* CuAl in R-3m: DFT-r2SCAN DOS near E_F (about ±0.2 eV) 0.311 states/eV per atom, Fermi velocity averaged over the Fermi surface 9.537 10⁵ m/s
* GaAgSSe, ultrathin sheet: DFT-PBE DOS near E_F (about ±0.2 eV) 0.742 states/eV per atom, in-plane ⟨Y_2D⟩ 22.90 N/m
* Al4NiCo3 in R3, -1.5% uniaxial strain along [11-20]: DFT (LDA) DOS near E_F (about ±0.2 eV) 0.775 states/eV per atom
* MnFeAl2Sn2 in P-4m2, -3.6% biaxial strain in the (001) plane, other dimensions held: DFT (LDA) DOS near E_F (about ±0.2 eV) 0.745 states/eV per atom, electron spin polarization in an energy window around E_F -61.70 %, largest local magnetic moment (spin contribution) 1.783 Bohr magnetons
* AgNbZrLi in Pmm2: DFT-PBE DOS near E_F (about ±0.2 eV) 0.949 states/eV per atom, VRH shear modulus G 20.48 GPa, polycrystalline Young's modulus (Hill) 56.97 GPa
* LaZn in Pm-3m: WC DOS near E_F (about ±0.2 eV) 1.004 states/eV per atom, Fermi velocity averaged over the Fermi surface 4.431 10⁵ m/s
* GdYN2 in P4/mmm: DFT-PBEsol DOS near E_F (about ±0.2 eV) 0.039 states/eV per atom, electron spin polarization in an energy window around E_F 62.19 %, largest local magnetic moment (spin contribution) 6.786 Bohr magnetons
* Ni2GeSi in Pmn21, +2% biaxial strain in the (010) plane: vdW-DF-C09 DOS near E_F (about ±0.2 eV) 0.313 states/eV per atom, elastic strain energy 7.600 meV/atom, mean in-plane normal stress in the tension-positive convention 4.293 GPa
* W2V2CN3 in Pmm2, +1% biaxial strain in the (001) plane: DFT-PBEsol DOS near E_F (about ±0.2 eV) 0.298 states/eV per atom, elastic strain energy 4.609 meV/atom, mean in-plane normal stress in the tension-positive convention 8.230 GPa
* AgMo in P-6m2: DFT-PBE DOS near E_F (about ±0.2 eV) 0.729 states/eV per atom, Fermi velocity averaged over the Fermi surface 6.005 10⁵ m/s
* ordered PdSi0.25Ge0.75 in I4mm, -2.4% uniaxial strain along [100], other dimensions held: WC DOS near E_F (about ±0.2 eV) 0.263 states/eV per atom, elastic strain energy 7.503 meV/atom, stress along the uniaxial loading direction (positive for tension) -6.937 GPa
* Hg3Sb in Pmmm, at 4 GPa: DFT-PBEsol DOS near E_F (about ±0.2 eV) 0.421 states/eV per atom, Fermi velocity averaged over the Fermi surface 9.411 10⁵ m/s
* Rh4SbAs in R-3m: DFT-PBE DOS near E_F (about ±0.2 eV) 0.397 states/eV per atom
* A15 SnTa3, +2.4% biaxial strain in the (001) plane: DFT-PBE DOS near E_F (about ±0.2 eV) 1.033 states/eV per atom, elastic strain energy 20.91 meV/atom, mean in-plane normal stress in the tension-positive convention 7.461 GPa
* ordered Si1.5Ge0.5C in I-4m2: vdW-DF-cx DOS near E_F (about ±0.2 eV) 0.194 states/eV per atom
* Hf2ZrBC2 in P3m1: SCAN DOS near E_F (about ±0.2 eV) 0.228 states/eV per atom
* Al (aluminium) in I41/amd: DFT (LDA) DOS near E_F (about ±0.2 eV) 0.488 states/eV per atom, Fermi velocity averaged over the Fermi surface 13.83 10⁵ m/s, ħω_p (directional average) 12.53 eV, ħω_p,ab 12.12 eV, intraband plasma frequency ω_p (E ∥ c) 13.29 eV, product of resistivity and electron mean free path, averaged over directions 4.796 10⁻¹⁶ Ω m² [observed: Al (Fm-3m): plasma energy = 12.3 eV (Drude fit to optical data), plasma energy = 14.76 eV (Drude parameter), plasma energy = 14.98 eV, product of resistivity and mean free path = 7.6 10⁻¹⁶ Ω m² (single crystal, by Fuchs' model, residual resistivity against thickness)]
* ordered Cd0.1Zn0.9 in Amm2, +0.75% biaxial strain in the (001) plane: DFT-r2SCAN (remark: doubtful: the k-mesh, or the interpolation on it, may be too coarse) DOS near E_F (about ±0.2 eV) 0.231 states/eV per atom
* TiSi2C2Sn in P3m1: DFT-PBEsol DOS near E_F (about ±0.2 eV) 0.489 states/eV per atom, electron spin polarization in an energy window around E_F 30.68 %, largest local magnetic moment (spin contribution) 0.305 Bohr magnetons
* NdTe in Fm-3m: DFT-r2SCAN DOS near E_F (about ±0.2 eV) 1.958 states/eV per atom, Fermi velocity averaged over the Fermi surface 1.438 10⁵ m/s, electron spin polarization in an energy window around E_F 84.54 %, largest local magnetic moment (spin contribution) 3.456 Bohr magnetons [observed: ordered moment = 1.1 μB (cubic, for Nd, 4.2 K)]
* NbVS4 in Cmmm: DFT-PBEsol DOS near E_F (about ±0.2 eV) 0.645 states/eV per atom
* NiRuSi4 in P4/mmm: DFT-PBE DOS near E_F (about ±0.2 eV) 0.354 states/eV per atom
* ScTe in P63mc: DFT-PBEsol DOS near E_F (about ±0.2 eV) 1.675 states/eV per atom, Fermi velocity averaged over the Fermi surface 1.584 10⁵ m/s, energy relative to the NiAs-type phase 528.4 meV/atom
* tetragonal tungsten silicide in I4/mmm: optB88-vdW DOS near E_F (about ±0.2 eV) 0.087 states/eV per atom, energy per atom referenced to the P6222 structure -68.68 meV/atom